TaNbO5 (P-1) by r2SCAN, of the electrons alone → n_max − n_min 0.238, n 2.330
LuBO₃ (#182) by r2SCAN → enthalpy of formation -3.30 eV atom⁻¹
Li₄BH₄Cl₃ (#9) by r2SCAN → energy above the convex hull of competing phases 9 meV/atom
NaHg2TaF8 (P-31c) by HSE06 → net magnetization 0.00 Bohr magnetons per atom
TiCs₂O₂F₂ (#44) by r2SCAN+rVV10 → enthalpy of formation -3.09 eV atom⁻¹
Li2Cu2H (R-3m) by r2SCAN → resistivity ρ at 300 K 5.8 micro-ohm cm
SnAu₂Br₆ (#70) by r2SCAN+rVV10 → enthalpy of formation -0.40 eV atom⁻¹
Bi₂In₂Cs (#139) by r2SCAN+rVV10 → mean atomic volume 38.0 Å3/atom
ThCePbO₆ (#44) by HSE06 → calculated bandgap energy 1.85 eV
AuRhLi₂ (#25), no spin by r2SCAN → enthalpy of formation -0.29 eV atom⁻¹
AgAuTe4 (P2/c) by r2SCAN+rVV10 → mean atomic volume 28.4 Å3/atom [experiment: volume 27.76 Å³/atom (diffraction)]
Sr₃O₂CN₂ (#164) by r2SCAN → net magnetization 0.00 Bohr magnetons per atom
LaAs (Pm-3m) by r2SCAN+rVV10 → mass per unit volume 6.87 g/cm3, cohesive energy 5.10 eV atom⁻¹, electronic density of states at the Fermi level N(E_F) 0.265 per eV per atom [experiment: LaAs (Fm-3m): cohesive energy 1039 kJ/mol (heats of formation)]
HgTiO3 (R3c) by r2SCAN, of the electrons alone → n_max − n_min 0.209, n 2.657
Cu₂As (#129) by r2SCAN → mass per unit volume 8.00 g/cm3, energy above the convex hull of competing phases 16 meV/atom, cohesive energy 3.54 eV atom⁻¹, electronic density of states at the Fermi level N(E_F) 0.32 per eV per atom
RhOsAs₂ (#31) by isotropic Eliashberg theory in r2SCAN → superconducting critical temperature T_c (isotropic Migdal–Eliashberg, r2SCAN) 2.0 K
Pd₈BaP (#225) by r2SCAN → mass per unit volume 8.71 g/cm3, energy above the convex hull of competing phases 159 meV/atom, cohesive energy 4.11 eV atom⁻¹, electronic density of states at the Fermi level N(E_F) 0.94 per eV per atom
NaNO₃ (#160) by r2SCAN → net magnetization 0.00 Bohr magnetons per atom
chalcopyrite ZnSiAs₂ by G0W0@r2SCAN → smallest vertical quasi-particle gap at the G₀W₀ level with an r²SCAN reference 1.93 eV, E_g,dir − E_g (G0W0 on r2SCAN) 0.00 eV [experiment: smallest direct gap 2.13 eV (chalcopyrite, 298 K)]
PtGa (P213) by linear response in PBEsol → electron-phonon interaction constant λ 0.23
Nb₄In₂O₁₁ (#167) by r2SCAN → net magnetization 0.00 Bohr magnetons per atom
CrLiS₂ (#141) by r2SCAN → highest hole effective mass in any crystal direction 6.55 mₑ, splitting between the top two valence bands at the VBM 0.04 eV, minimum energy separation to the next conduction band for states near the CBM 0.05 eV, minimum splitting between the top two valence bands near the VBM 0.01 eV
La3Ac3B2N7 (Cm) by r2SCAN+rVV10 → spin polarization P of the electric current (P < 0 for minority spin) 0.0 %, rms Fermi velocity 4.14 10⁵ m/s, minimum plasma energy ħω_p over all directions 0.43 eV, ρλ 112.3 10⁻¹⁶ Ω m², resistivity × electron MFP, best axis 43.6 10⁻¹⁶ Ω m², worst-axis ρλ product 953.2 10⁻¹⁶ Ω m²
InSnF3 (Cm) by HSE06 → calculated lowest direct bandgap 3.95 eV
Sr₄LiN₂F₃ (#12) by r2SCAN → mass per unit volume 4.06 g/cm3, energy above the convex hull of competing phases 15 meV/atom, cohesive energy 4.37 eV atom⁻¹
BNH2 (Amm2) by HSE06+D3 → mean atomic volume 9.1 Å3/atom [experiment: BNH2 (P43212): volume 10.14 Å³/atom (diffraction)]
Ba4Hg2P (P4/mmm) by linear response in PBEsol → electron-phonon interaction constant λ 0.60
Os₂YSiC (#63) by r2SCAN → flat-surface absorptance averaged over the solar spectrum 48 %, plasmonic quality factor −ε_1/ε_2 at 532 nm 0.00, power reflection coefficient at 532 nm 45 %, T_vis (daylight, 10 nm thick film) 28 %, polarization contrast in reflectance at 532 nm 12 points
NiNbP₂ (#194) by r2SCAN → calculated bandgap energy 0.00 eV
CoNaO₂ (#194) by r2SCAN+U → enthalpy of formation -1.53 eV atom⁻¹
CaGeTe₂ (#6) by r2SCAN+rVV10 → mass per unit volume 5.00 g/cm3, energy above the convex hull of competing phases 47 meV/atom, cohesive energy 3.77 eV atom⁻¹
Ti₂MgCaO₆ (#11) by r2SCAN → electronic dielectric constant 5.64, lowest optical phonon frequency -147 cm⁻¹, highest Γ-point phonon frequency including LO–TO splitting 837 cm⁻¹